Calculated properties

Calculations on Ga3AlO6 (space group R3, #146) (+3% biaxial strain parallel to (0001), zero out-of-plane strain) with PBE yield a mean nearest-neighbor separation of 1.971 angstrom, a shortest center-to-vertex distance in the O coordination polyhedron of 1.943 angstrom and a largest O–ligand distance in the first coordination shell of 2.168 angstrom. With PET-OMat-S (machine-learned potential), we obtain for Cd5S2Se2Te (space group I-4m2) a shear modulus (VRH average) of 15.81 GPa, an isotropic Young's modulus in the Voigt–Reuss–Hill (VRH) scheme of 42.47 GPa, an elastic stiffness coefficient c11 of 71.92 GPa, an elastic stiffness coefficient c12 of 26.07 GPa, an elastic stiffness coefficient c13 of 38.79 GPa and an elastic stiffness coefficient c33 of 55.91 GPa. With PBE+U, we obtain for MgLa2TiO6 (space group R-3) (on the lattice of MgLa2WO6) a computed E_gap of 3.27 eV. Calculations on In2AlPAs2 (space group Imm2, #44) with GW (G₀W₀@PBE) yield a computed E_gap of 1.20 eV. Calculations on Sc7AlN8 (space group P2/m, #10) with PET-OMat-S (machine-learned potential) yield a shear modulus (VRH average) of 145.8 GPa, an isotropic Young's modulus in the Voigt–Reuss–Hill (VRH) scheme of 350.8 GPa, a Poisson's ratio from the Hill-averaged bulk and shear moduli of 0.203, a speed of sound (longitudinal, polycrystalline) of 9.639 km s⁻¹, a transverse elastic wave velocity in the polycrystal of 5.883 km s⁻¹ and a Debye temperature Θ_D from the average sound velocity of 865.1 K. Calculations on rock-salt SnSb with LDA yield an average volume per atom of 27.6 Å³ per atom. Experiment gives it a volume of 28.79 Å³/atom (diffraction). Calculations on Pb6C5Ge (space group P3m1, #156) with rev-vdW-DF2 yield a formation enthalpy of 1.32 eV/atom. With PET-OMat-S+D3(BJ) (machine-learned potential), we obtain for InSb-I (external pressure of 8 GPa) (remark: without LO-TO splitting) a maximum zone-center phonon frequency (no LO-TO splitting) of 204 cm^-1. In experiments on InSb (F-43m) at ambient pressure, the highest zone-centre phonon is 179.5 cm⁻¹ (300 K, THz-TDS and far-FTIR reflectivity). Calculations on Ga2AlSbAs2 (space group Cm) (+1% biaxial strain in the (001) plane) with PET-MAD-S 1.6 (machine-learned potential) yield an average volume per atom of 25.1 Å³ per atom. Calculations on ZnSe (space group R3m, #160) (+1.5% equibiaxial strain in (0001)) with Stillinger-Weber (force field) yield an average volume per atom of 23.2 Å³ per atom. When unstrained ZnSe (F-43m) is measured, the volume is 22.76 Å³/atom (diffraction). Calculations on SbGaB2N4 (space group Amm2, #38) (fixed AlGaB2N4 cell) with LDA yield a density of states within about 0.2 eV of the Fermi energy of 0.181 states/eV per atom. Calculations on wurtzite BN (+3% [11-20] uniaxial strain) with non-SCC DFTB (tight binding) yield a computed E_g (direct) of 8.104 eV. In experiments on BN (hexagonal (layered), P63/mmc), the smallest direct gap is 6.42 eV (film, 300 K, photocurrent excitation spectroscopy). Calculations on SiGe (space group Imm2, #44) with PBE yield an incompressibility of 74 GPa. Calculations on Pt3Hg (space group Pm-3m, #221) (+1.6% equibiaxial strain in (111)) with r2SCAN (remark: without LO-TO splitting) yield a maximum zone-center phonon frequency (no LO-TO splitting) of 170 cm^-1. With PBEsol, we obtain for Ni4GeSi3 (space group P21) a cell length a of 5.205 angstrom, a lattice parameter b of 5.596 angstrom, a lattice parameter c of 6.672 angstrom, a calculated density of 6.694 g cm⁻³, a mean nearest-neighbor separation of 2.279 angstrom and a β angle of the conventional unit cell of 90.02 °. With PBE, we obtain for Cu4OS (space group P-43m, #215) (-2% [111] uniaxial strain) (remark: doubtful) a uniaxial stress (+ tensile, − compressive) of -0.281 GPa. Calculations on Au2WS4 (space group P-42m, #111) (+3% uniaxial deformation along [110], cell otherwise fixed) with PBE+D3(BJ) (remark: without LO-TO splitting) yield a maximum zone-center phonon frequency (no LO-TO splitting) of 425 cm^-1. Calculations on Al2PAs (space group P3m1, #156) (+1% equibiaxial strain in (0001)) with LDA yield an average volume per atom of 21.5 Å³ per atom. With PBE, we obtain for In3BP4 (space group P-43m, #215) an average volume per atom of 21.9 Å³ per atom. With rVV10, we obtain for MgGeO2 (space group P4/nmm) a min. optical phonon freq. at Γ (imag. as negative) of -133.7 cm^-1. With PBE, we obtain for Mg3CdS4 (space group P-43m, #215) a computed E_gap of 2.63 eV. With PBE, we obtain for YAgO2 (space group P63/mmc) (+3.6% biaxial strain in the (0001) plane) an ε(0) of 12.7. Calculations on ZrTi3O8 (space group P2, #3) (+1.6% [001] uniaxial strain) with SCAN yield a harmonic average of the effective mass of holes over crystal directions of 2.167 m_e. Calculations on Ga3AlP3As (space group P3m1) with PBEsol (remark: without LO-TO splitting) yield a maximum zone-center phonon frequency (no LO-TO splitting) of 434 cm^-1.